Computed values

We ran PBEsol on TaNb3N4 in Cm and found that its volume is 10.7 A^3/atom. When Sc3Sn in Pm-3m is calculated with LDA+U, the volume is 21.1 A^3/atom. We ran PBEsol on Pt4NiAg in P4/mmm (FM) and found that its volume is 14.5 A^3/atom. We ran r2SCAN+D3(BJ) on C10H10Br6IN2P in C2/m and found that its volume is 16.0 A^3/atom. When ScMoN2 in R-3m is calculated with SCAN+rVV10, the volume is 10.4 A^3/atom. We ran PBEsol on NiCuIn in Imma (under 4.5 GPa pressure) and found that its volume is 13.5 A^3/atom. We ran SG4 on MgScBi in P4/nmm and found that its volume is 24.8 A^3/atom. When SrWF6 in Fm-3m (starting from the Fm-3m structure) is calculated with LDA, the volume is 19.9 A^3/atom. When In2Ga3As2Bi3 in Imm2 ((001) biaxial strain, ε = +1.5%) is calculated with SevenNet-0 (machine-learned potential), the volume is 32.1 A^3/atom. We ran PBEsol on Ga5N2PAs2 in R3m ((0001) biaxial strain, ε = -0.8%) and found that its volume is 17.2 A^3/atom. When RhPb2 (I4/mcm) is measured, the volume is 21.64 Å³/atom (diffraction). We ran PET-OMat-S (machine-learned potential) on RhPb2 in Fm-3m and found that its volume is 25.1 A^3/atom. We ran SevenNet-l3i5 (machine-learned potential) on Hf4Ru3Zn in P4/mmm and found that its volume is 17.4 A^3/atom.